crystal	space group	case	theory	result	experiment
GaAl2P3	I-4m2, #119	+1.2% uniaxial strain along [001]	SOGGA	computed direct band gap 1.715 eV	-
SrCl2	P4_2/mnm, #136	on the lattice of CaCl2	r2SCAN	computed direct band gap 6.364 eV	unstrained SrCl2 (Fm-3m): band gap 7.5 eV (Cl K and L2)
AuCuIn2O4	P-6m2, #187	-	HSE06	computed direct band gap 2.563 eV	-
BaCa3MgTe5	Cm, #8	-	HSE06	computed direct band gap 2.767 eV; harmonic average of the effective mass of holes over crystal directions 0.342 m_e	-
PbSnSTe	C2/m, #12	-	r2SCAN	computed direct band gap 0.256 eV	-
K3HCl2	P-3m1, #164	on the lattice of Rb3HCl2	LDA	computed direct band gap 3.342 eV	-
In2Al2SbAs3	P-4m2, #115	+1.5% uniaxial strain along [001], other dimensions held	HSE06	computed direct band gap 0.899 eV; energy difference ΔE with respect to the unstrained lattice 1.678 meV per atom; stress along the uniaxial loading direction (positive for tension) 1.322 GPa	-
ordered Cd0.25Zn0.75Se	Amm2, #38	-	r2SCAN	computed direct band gap 1.607 eV	Cd0.25Zn0.75Se (alloy, F-43m): band gap 2.46 eV (film, 15 K, photoluminescence)